[revPBE] rock-salt CrN [Fm-3m] (remark: not the ground state): N(E) within ~0.2 eV of EF = 1.024 states/eV per atom, avg. Fermi velocity vF = 2.137 10⁵ m/s, spin polarization P close to the Fermi level = 75.30 %, Voigt–Reuss–Hill shear modulus = 113.0 GPa, Young's modulus (Voigt–Reuss–Hill average) = 285.7 GPa, single-crystal elastic constant C11 = 368.3 GPa [experiment: Young's modulus 400 GPa (B1-NaCl); CrN (Fm-3m): C11 540 GPa (film, X-ray diffraction strain analysis of a polycrystalline coating)]
[DFT-PBE] HfWC2 [R-3m]: N(E) within ~0.2 eV of EF = 0.280 states/eV per atom, avg. Fermi velocity vF = 6.108 10⁵ m/s